Calculated properties

Q: What does rigid-ion Morse (force field) give for Ge2O8SiZr (Imm2, no. 44) (at 4 GPa)?
A: The volume is 10 Å³ per atom.

Q: What does DFT (r2SCAN) give for Bi2CaMg2 (P-3m1, no. 164) (+1.5% axial strain in the [0001] direction)?
A: The volume is 30 Å³ per atom.
As measured, unstrained Bi2CaMg2 (P-3m1) has a volume of 29.76 Å³/atom (diffraction).

Task: estimate the DFT (r2SCAN) result for Be2S4SeZn3 (R3m, no. 160) (+0.8% axial strain in the [11-20] direction).
Answer: hole mass (harmonic mean over directions) 0.513 m_e

Task: estimate the PBE+U result for Li2CoMnF7 (C2/m).
Answer: lattice constant a 12.52 Å, lattice constant b 7.235 Å, lattice constant c 7.204 Å and β of the conventional cell 124.9 °